Computed values

ordered In0.5Ga0.5P0.5As0.5 (R3m, No. 160) ((0001) biaxial strain, ε∥ = +1%, ε⊥ = 0) was studied in GGA-PBE (remark: without LO-TO splitting), where its ω_max(Γ) equals 318 cm^-1.
ordered Sn0.25Ge0.25Si0.5O2 (Pm, No. 6) was studied in GGA-PBE, where its average volume per atom equals 10 Å³/atom.
Within GGA-PBE, Au4C2Ge (R3m, No. 160) (remark: doubtful: it includes the strain energy of another functional's geometry) is found to have a ΔEf of 1.1 eV per atom.
Within vdW-DF-cx, HfCl4 (P2/c, No. 13) is found to have an average volume per atom of 27 Å³/atom. In the lab, it shows a volume of 27.35 Å³/atom (diffraction).